{"compound": "Sb8Te3S9", "system": "free-standing 2D crystal", "method": "PBE+D3", "remark": "doubtful: it includes the strain energy of another functional's geometry", "mixing energy relative to isostructural Sb2Te3 and Sb2S3 sheets [meV atom⁻¹]": 38.89}
{"compound": "CaH4CdO4", "space_group": "P2/m, #10", "method": "HSE06@PBE", "calculated direct gap Eg,dir [eV]": 4.366}
{"compound": "Zr2Ta3", "space_group": "R-3m, #166", "system": "(0001) face, 4.9 Å thick", "method": "GGA-PBEsol", "vacuum work function [eV]": 3.22}
{"compound": "demicheleite-(I) (BiSI)", "space_group": "Pnma", "system": "(010) surface, 8.3 Å film", "method": "PW91", "calculated Eg [eV]": 2.07, "expt.": "bulk BiSI (Pnma): optical gap = 1.64 eV (optical absorption)"}
{"compound": "GeSi2N4", "space_group": "Pm, #6", "system": "C_N center (site 3 of 8), doped with 6.25% carbon", "method": "GGA-PBE", "calculated largest gap near EF [eV]": 2.283, "calculated E_gap (HOMO-LUMO) [eV]": 0.459}
{"compound": "GaInN2", "space_group": "R-3m, #166", "system": "(11-20) face, 9.5 Å thick", "method": "PBE+D3(BJ)", "calculated Eg [eV]": 0.00, "expt.": "In0.5Ga0.5N (alloy, wurtzite, P63mc): band gap = 1.75 eV (film, 295 K, optical absorption)"}
{"compound": "D023-ZrGa3", "space_group": "I4/mmm, #139", "system": "(100) face, 8.0 Å thick", "method": "WC", "vacuum work function [eV]": 4.00}
{"compound": "C15b ZrNi5", "method": "r²SCAN", "remark": "doubtful", "average DOS within approximately ±0.4 eV of the Fermi level [states/eV per atom]": 0.878, "spin polarization near EF [%]": -48.07}
{"compound": "tantalum phosphide", "space_group": "I41md, #109", "system": "(110) face, 3.5 Å thick", "method": "GGA-PBEsol", "vacuum work function [eV]": 4.32}
{"compound": "HfCo2Si", "space_group": "P4/mmm, #123", "system": "(110) face, 5.9 Å thick", "method": "GGA-PBEsol", "γ_surf [J m⁻²]": 1.87}
{"compound": "SnGeO4", "space_group": "I41/a", "method": "SevenNet-l3i5 (machine-learned potential)", "volume [Å³/atom]": 10.8}
{"compound": "HfZrTiN3", "space_group": "C2", "method": "vdW-DF-cx", "average DOS within approximately ±0.4 eV of the Fermi level [states/eV per atom]": 0.382}